Computed values

Q: What does DFT-r2SCAN give for the (11-2) surface of Li4MgHg in P21/m?
A: The work function is 3.09 eV.

Q: What does r2SCAN+rVV10 give for BeNd2Sb4 in P-4m2, No. 115?
A: The bulk modulus is 69 GPa.

Task: estimate the r2SCAN+rVV10 result for the (0001) surface of Ti2PSe2 in R-3m.
Answer: surface energy 0.20 J/m²

Task: estimate the r2SCAN+rVV10 result for Ta2MnAl3 in P63/mmc.
Answer: shear modulus 122 GPa and Young's modulus 292 GPa

Q: What does r2SCAN+rVV10 give for BiK3Se3 in P213, No. 198?
A: The volume is 32.5 Å³ per atom.
As measured, it has a volume of 32.79 Å³/atom (100 K, diffraction).

Task: estimate the DFT-HSE06 result for NiAsSe3 in C2/m.
Answer: calculated band gap 1.30 eV

Task: estimate the r2SCAN+rVV10 result for a neutral Se vacancy in IrAsSe in P213 (Se-rich).
Answer: formation energy 4.44 eV

Q: What does PET-MAD, on structures that it relaxed and DFT didn't give for the SnTi3O(130) surface in Cmcm, No. 63 (remark: on (130), next to Ti)?
A: The barrier to splitting adsorbed NH3 by a learned potential, which relaxed the structures is 0.83 eV, the transition-state energy for splitting NH3 by a learned potential, which relaxed the structures is -0.298 eV and the energy of NH3's fragments side by side by a learned potential, which relaxed the structures is -2.04 eV.